Calculated properties

Compound & Space group & Functional & Remark & Result & measured \\
\hline
double perovskite LiSm$_2$IrO$_6$ & - & r²SCAN and HSE06 & - & electronic permittivity 5.19; ionic permittivity 13.5; refractive index 2.28; birefringence 0.153; reflectance below the gap 0.152; electronic polarisability 16.3 Å³ per formula unit & - \\
orthorhombic AsO$_2$ & Pnma & HSE06 & - & electronic permittivity 3.38; refractive index 1.84; birefringence 0.104; reflectance below the gap 0.087; electronic polarisability 4.24 Å³ per formula unit & - \\
monoclinic LaBiO$_2$S & P2$_1$/m & HSE06 & - & electronic permittivity 5.61; refractive index 2.37; birefringence 0.115; reflectance below the gap 0.165; electronic polarisability 14.7 Å³ per formula unit & - \\
rhombohedral LaBiO$_3$ & R3c & HSE06 & - & electronic permittivity 4.78; refractive index 2.19; birefringence 0.044; reflectance below the gap 0.139; electronic polarisability 11.4 Å³ per formula unit & - \\
Mg2CrTaO6 & P21/m & r²SCAN+U and HSE06 & has imaginary modes & electronic permittivity 4.32; refractive index 2.08; birefringence 0.025; reflectance below the gap 0.123; electronic polarisability 12.8 Å³ per formula unit; highest polar longitudinal frequency 822 cm-1 & - \\
monoclinic BaSrTiSe$_4$ & P2$_1$/m & r²SCAN and r²SCAN+rVV10 & has imaginary modes & electronic permittivity 5.59; refractive index 2.36; birefringence 0.100; reflectance below the gap 0.165; electronic polarisability 30.2 Å³ per formula unit; highest polar longitudinal frequency 391 cm-1 & - \\
tetragonal Sr$_2$Cu$_2$TeSF$_2$ & P4mm & r²SCAN & - & electronic permittivity 5.49; ionic permittivity 7.14; refractive index 2.34; birefringence 0.402; reflectance below the gap 0.161; electronic polarisability 21.5 Å³ per formula unit & - \\
tetragonal Ba$_2$Zn$_3$Sb$_2$O$_2$ & I4/mmm & HSE06 & - & electronic permittivity 9.64; refractive index 3.11; birefringence 0.267; reflectance below the gap 0.263; electronic polarisability 34.2 Å³ per formula unit & - \\
tetragonal Sr$_2$FeO$_3$Cl & P4/nmm & HSE06 & - & electronic permittivity 3.86; refractive index 1.97; birefringence 0.090; reflectance below the gap 0.106; electronic polarisability 12.9 Å³ per formula unit & - \\
BaCo2V2O8 & R-3 & HSE06 & - & electronic permittivity 4.08; refractive index 2.02; birefringence 0.068; reflectance below the gap 0.114; electronic polarisability 20.2 Å³ per formula unit & - \\
tetragonal Sr$_3$AlSbO$_7$ & I4mm & r²SCAN & - & electronic permittivity 3.62; ionic permittivity 12.0; refractive index 1.90; birefringence 0.025; reflectance below the gap 0.097; electronic polarisability 17.5 Å³ per formula unit & - \\
tetragonal Cu$_2$HgI$_4$ & P-42m & r²SCAN and r²SCAN+rVV10 & - & electronic permittivity 6.58; ionic permittivity 3.01; refractive index 2.57; birefringence 0.086; reflectance below the gap 0.193; electronic polarisability 35.2 Å³ per formula unit & Cu2HgI4 (I-42m): refractive index 2.168 (film, at 1064 nm) \\
Cs2NaMnF6 & C2/m & HSE06 & - & electronic permittivity 2.26; refractive index 1.50; birefringence 0.023; reflectance below the gap 0.040; electronic polarisability 12.1 Å³ per formula unit & - \\
orthorhombic Ba$_6$Mn$_5$O$_{16}$ & Cmce & HSE06 & - & electronic permittivity 4.63; refractive index 2.15; birefringence 0.177; reflectance below the gap 0.134; electronic polarisability 49.4 Å³ per formula unit & - \\
chalcopyrite CuAlTe$_2$ & - & r²SCAN and r²SCAN+rVV10 & - & electronic permittivity 8.59; ionic permittivity 1.49; refractive index 2.93; birefringence 0.007; reflectance below the gap 0.241; electronic polarisability 18.5 Å³ per formula unit & refractive index 3.3 (chalcopyrite) \\
tetragonal Mg$_2$HgCdSe$_4$ & I-42m & HSE06 & - & electronic permittivity 5.59; refractive index 2.36; birefringence 0.031; reflectance below the gap 0.164; electronic polarisability 31.5 Å³ per formula unit & - \\
monoclinic BaCo$_2$Si$_2$O$_7$ & C2/c & HSE06 & - & electronic permittivity 3.03; refractive index 1.74; birefringence 0.027; reflectance below the gap 0.073; electronic polarisability 15.4 Å³ per formula unit & - \\
Bi2W3O10(TeO3)2 & C2/c & r²SCAN & - & electronic permittivity 5.25; ionic permittivity 28.2; refractive index 2.29; birefringence 0.105; reflectance below the gap 0.154; electronic polarisability 44.8 Å³ per formula unit & - \\
monoclinic InWO$_4$ & P2$_1$/c & r²SCAN+U and HSE06 & - & electronic permittivity 6.83; ionic permittivity 31.3; refractive index 2.61; birefringence 0.439; reflectance below the gap 0.199; electronic polarisability 11.5 Å³ per formula unit & - \\
tetragonal AgZn$_2$BO$_4$ & I-42m & r²SCAN & - & electronic permittivity 4.31; ionic permittivity 5.94; refractive index 2.08; birefringence 0.052; reflectance below the gap 0.122; electronic polarisability 10.4 Å³ per formula unit & - \\
orthorhombic CdBeTe$_2$ & Pmn2$_1$ & r²SCAN and r²SCAN+rVV10 & - & electronic permittivity 7.35; ionic permittivity 2.47; refractive index 2.71; birefringence 0.118; reflectance below the gap 0.212; electronic polarisability 18.1 Å³ per formula unit & - \\
rhombohedral CdInPS & R3m & HSE06 & - & electronic permittivity 6.95; refractive index 2.64; birefringence 0.072; reflectance below the gap 0.202; electronic polarisability 16.1 Å³ per formula unit & - \\
MgSiO3 & Pbca & r²SCAN & - & electronic permittivity 2.73; ionic permittivity 4.19; refractive index 1.65; birefringence 0.008; reflectance below the gap 0.061; electronic polarisability 4.55 Å³ per formula unit & electronic permittivity 2.66 (along c, 60 K, polarised infrared reflectance), refractive index 1.659 (enstatite, at 589 nm, mean index), size of the birefringence 0.009 (enstatite, single crystal, at 589 nm, natural gem mineral) \\
orthorhombic Ca$_4$N$_2$Se & Cmcm & r²SCAN & - & electronic permittivity 5.89; ionic permittivity 17.1; refractive index 2.43; birefringence 0.028; reflectance below the gap 0.174; electronic polarisability 20.4 Å³ per formula unit & - \\